According to r²SCAN+rVV10, Ga4Mg3Se9 in No. 164 (remark: or more) has a largest principal effective mass of holes of 50 m_e.

At the HSE06 hybrid DFT level, Ag3NaTe4 in No. 62 shows a calculated direct band gap of 1.07 eV.

At the GGA-PBEsol level, GeRu2Y5 in No. 140 (wavelength: 633, thickness: 10) shows a minimum plasma frequency over polarization directions of 2.22 eV, a ratio of the second-largest to the largest principal plasma energy of 0.79, an optical reflectivity at a wavelength of 633 nm of 57 %, a LSPR quality factor −ε′/ε″ (λ = 633 nm) of 0.13, a L* of 80 and an a* of 1.

According to r2SCAN meta-GGA, BeGeP2 in P-4m2 has a ρ_calc of 3.41 g/cm3, a formation energy with respect to competing phases of -38 meV/atom and an E_coh of 3.95 eV/atom.

At the HSE06 hybrid DFT level, F3InSn in No. 160 shows a calculated energy band gap of 1.88 eV.

In the lab, AgAs2Pr (Pnma) shows a volume of 21.57 Å³/atom (diffraction). At the r2SCAN meta-GGA level, AgAs2Pr in No. 62 shows a volume of 22.3 Å³/atom.

At the r²SCAN+rVV10 level, NPdTh in No. 129 shows a total magnetic moment per atom of 0.00 μB per atom.

At the r2SCAN meta-GGA level, LB4 (Li2B4O7) in No. 110 shows a high-frequency dielectric constant ε∞ of 2.51, a lowest optic-mode frequency ω_opt,min of 100 cm-1, a highest phonon frequency at Γ with the non-analytical term correction of 1506 cm-1 and a Pekar factor 1/ε∞ − 1/ε_0 of 0.236.

According to r²SCAN+rVV10, Hf3TiN2Cl4 in Pm has a ρ_calc of 7.44 g/cm3, a formation energy with respect to competing phases of 49 meV/atom, an E_coh of 5.89 eV/atom and a density of states at the Fermi level of 0.25 per eV per atom.

At the r²SCAN+rVV10 level, lithium monoboride (LiB) in No. 194 shows a ρ_calc of 1.37 g/cm3, a formation energy with respect to competing phases of 24 meV/atom, an E_coh of 4.17 eV/atom and a density of states at the Fermi level of 0.17 per eV per atom.

At the r2SCAN meta-GGA level, Br2HfI4Rb2 in No. 139 shows an E_f of -1.55 eV/atom.

At the GGA-PBEsol level, H4MgSc in No. 166 shows a lowest principal resistivity ρ_min at 300 K (phonon scattering only) of 15.78 uOhm cm, a ratio of the largest to the smallest principal resistivity of 1.89 and a line resistivity at 8 nm linewidth and 300 K (square cross-section) of 31.8 uOhm cm.